DFT results

SrCdZn (space group P4/nmm) was studied in r²SCAN, where its theoretical density equals 5.385 g/cm3, its average nearest-neighbor distance equals 3.017 angstrom, its unit-cell parameter a equals 4.602 angstrom, its c lattice constant equals 7.729 angstrom and its mean bond length between the Cd site and its 12 nearest neighbours equals 3.182 angstrom.

rhombohedral SbInO3 (space group R3c, no. 161) was studied in PBEsol, where its theoretical density equals 6.295 g/cm3, its average nearest-neighbor distance equals 2.053 angstrom, its unit-cell parameter a equals 5.888 angstrom, its c lattice constant equals 15.00 angstrom and its average distance from Sb to its 6 nearest neighbors equals 2.434 angstrom.

Within r²SCAN, Mg5HgSe4Te2 (space group P3m1) is found to have a theoretical density of 4.240 g/cm3, an average nearest-neighbor distance of 2.616 angstrom, a unit-cell parameter a of 4.365 angstrom, a c lattice constant of 21.20 angstrom and a mean bond length between the Mg site and its 4 nearest neighbours of 2.658 angstrom.

Within r²SCAN, cubic Mg3ZnO4 (magnesium zinc oxide) (space group Pm-3m, no. 221) (+2% biaxial strain in the (001) plane) is found to have a theoretical density of 4.362 g/cm3, an average nearest-neighbor distance of 2.080 angstrom, a shortest O–neighbor distance in the first coordination shell of 2.080 angstrom, a maximum distance from O to its first-shell neighbors of 2.151 angstrom and a strain component in the direction normal to (001) of -1.396 %.

orthorhombic Pb2GeSSe2 (space group Imm2, no. 44) was studied in r²SCAN, where its theoretical density equals 7.018 g/cm3, its average nearest-neighbor distance equals 2.798 angstrom, its unit-cell parameter a equals 4.149 angstrom, its cell length b equals 5.930 angstrom, its c lattice constant equals 13.02 angstrom and its mean bond length between the Ge site and its 6 nearest neighbours equals 2.901 angstrom.

When CaMg2As2 (P-3m1) is measured, the density is 3.4 g/cm³ (Al2CaSi2 type, X-ray density) and a = 4.34, c = 7.13 Å (diffraction). Within r²SCAN, trigonal CaMg2As2 (calcium magnesium arsenide) (space group P-3m1, no. 164) is found to have a theoretical density of 3.401 g/cm3, an average nearest-neighbor distance of 2.728 angstrom, a unit-cell parameter a of 4.345 angstrom, a c lattice constant of 7.122 angstrom and a mean bond length between the As site and its 7 nearest neighbours of 2.841 angstrom.

Within r²SCAN, orthorhombic BeZn2Te3 (beryllium zinc telluride) (space group Imm2, no. 44) is found to have a theoretical density of 5.464 g/cm3, an average nearest-neighbor distance of 2.518 angstrom, a unit-cell parameter a of 4.209 angstrom, a cell length b of 12.62 angstrom, a c lattice constant of 5.978 angstrom and a mean bond length between the Te site and its 4 nearest neighbours of 2.583 angstrom.

trigonal Ru2AlSi2 (ruthenium aluminum silicide) (space group P-3m1, no. 164) was studied in r²SCAN, where its theoretical density equals 6.629 g/cm3, its average nearest-neighbor distance equals 2.396 angstrom, its unit-cell parameter a equals 4.099 angstrom, its c lattice constant equals 4.911 angstrom and its mean bond length between the Ru site and its 11 nearest neighbours equals 2.607 angstrom.